{"formula": "AuAg", "sg": "P-6m2", "xc": "DFT (PBEsol)", "V/N [Å3/atom]": 17}
{"formula": "rhombohedral Sc3Bi2", "sg": "R-3m", "xc": "DFT-LDA", "V/N [Å3/atom]": 25}
{"formula": "h-BN", "sg": "P63/mmc", "case": "at 2 GPa", "xc": "r2SCAN+rVV10", "V/N [Å3/atom]": 8, "expt.": "BN (P63/mmc) at ambient pressure: volume 9.04 Å³/atom (diffraction)"}
{"formula": "tetragonal CoIn2", "sg": "I4/mcm", "xc": "HSE06 hybrid DFT", "remark": "doubtful", "V/N [Å3/atom]": 19, "expt.": "CoIn2 (Fddd): volume 18.46 Å³/atom (diffraction)"}
{"formula": "monoclinic In2GaAlSbAs2P", "sg": "Cm", "xc": "SevenNet-l3i5 (machine-learned potential)", "V/N [Å3/atom]": 27}
{"formula": "rhombohedral MgCN2", "sg": "R-3m", "case": "-2% uniaxial strain along [11-20]", "xc": "PET-MAD-S 1.6 (machine-learned potential)", "V/N [Å3/atom]": 11}
{"formula": "tetragonal Ti2CuPd5", "sg": "I4/mmm", "xc": "DFT (PBEsol)", "V/N [Å3/atom]": 14}
{"formula": "orthorhombic GaAl3AsP2Sb", "sg": "Amm2", "xc": "GFN1-xTB (tight binding)", "V/N [Å3/atom]": 23}
{"formula": "tetragonal TaZnAl2", "sg": "I4/mmm", "xc": "BEEF-vdW", "V/N [Å3/atom]": 16}
{"formula": "cubic HfTaNbIr", "sg": "F-43m", "xc": "mBEEF", "V/N [Å3/atom]": 17}
{"formula": "tetragonal SrLiZn", "sg": "P4/nmm", "xc": "HSE06 hybrid DFT", "remark": "doubtful: it relaxed to a cell whose proportions differ from the given one's by over 8%", "V/N [Å3/atom]": 28}
{"formula": "orthorhombic Al5PAs3Sb", "sg": "Imm2", "xc": "GFN1-xTB (tight binding)", "V/N [Å3/atom]": 22}
{"formula": "antiperovskite Ca3PbO", "xc": "SG4", "V/N [Å3/atom]": 22, "expt.": "volume 22.77 Å³/atom (diffraction)"}
{"formula": "monoclinic K6Au2IBr3", "sg": "C2", "xc": "PET-MAD-S 1.6+D3(BJ) (machine-learned potential)", "V/N [Å3/atom]": 36}
{"formula": "Hf2GaN", "sg": "R-3m", "xc": "PET-OMat-S (machine-learned potential)", "V/N [Å3/atom]": 16}
{"formula": "Mg2Pt4Zn2B", "sg": "I4/mmm", "xc": "vdW-DF2", "V/N [Å3/atom]": 16}
{"formula": "A15 Ta", "xc": "PET-MAD-S 1.6 (machine-learned potential)", "V/N [Å3/atom]": 18, "expt.": "Ta (P-421m): volume 18.34 Å³/atom (diffraction)"}
{"formula": "cubic CsTaF3", "sg": "Pm-3m", "xc": "HSE06 hybrid DFT", "V/N [Å3/atom]": 17}
{"formula": "tetragonal VPtAl2", "sg": "P4/mmm", "xc": "DFT (PBEsol)", "V/N [Å3/atom]": 14}
{"formula": "tetragonal InGa2AsBi2", "sg": "I-4m2", "xc": "DFT (PBEsol)", "V/N [Å3/atom]": 30}
{"formula": "hexagonal KIBr2", "sg": "P63/mmc", "xc": "MACE-MPA-0 (machine-learned potential)", "V/N [Å3/atom]": 51}
{"formula": "HfFe5", "sg": "F-43m", "xc": "r2SCAN+rVV10", "V/N [Å3/atom]": 13}
{"formula": "tetragonal LaIrSn3", "sg": "I4mm", "xc": "DFT (PBEsol)", "V/N [Å3/atom]": 25}
{"formula": "cubic Ca2Sn", "sg": "Fm-3m", "xc": "mBEEF", "V/N [Å3/atom]": 37}
{"formula": "trigonal In3GaP4", "sg": "P3m1", "xc": "PBEsol+D3(BJ)", "V/N [Å3/atom]": 24}
{"formula": "cubic Sr3BiBr3", "sg": "Pm-3m", "xc": "DFT (PBEsol)", "V/N [Å3/atom]": 37}
{"formula": "Na", "sg": "Im-3m", "case": "-2.25% biaxial strain in the (111) plane", "xc": "EAM (force field)", "V/N [Å3/atom]": 38, "expt.": "unstrained Na (Im-3m): volume 39.49 Å³/atom (293 K, diffraction)"}
{"formula": "rhombohedral B5P3AsSb", "sg": "R3m", "xc": "PET-OMat-S (machine-learned potential)", "V/N [Å3/atom]": 13}
{"formula": "rhombohedral In3Al2As3Sb2", "sg": "R3m", "case": "+3% biaxial strain in the (10-10) plane", "xc": "HSE06 hybrid DFT", "V/N [Å3/atom]": 30}
{"formula": "hexagonal Nb4TaCN4", "sg": "P-6m2", "xc": "PET-OMat-S (machine-learned potential)", "V/N [Å3/atom]": 11}
{"formula": "KRhSe2", "sg": "R3m", "case": "-1.5% biaxial strain in the (0001) plane", "xc": "rev-vdW-DF2", "V/N [Å3/atom]": 23}
{"formula": "trigonal GeSiC", "sg": "P-3m1", "xc": "r2SCAN meta-GGA", "V/N [Å3/atom]": 15}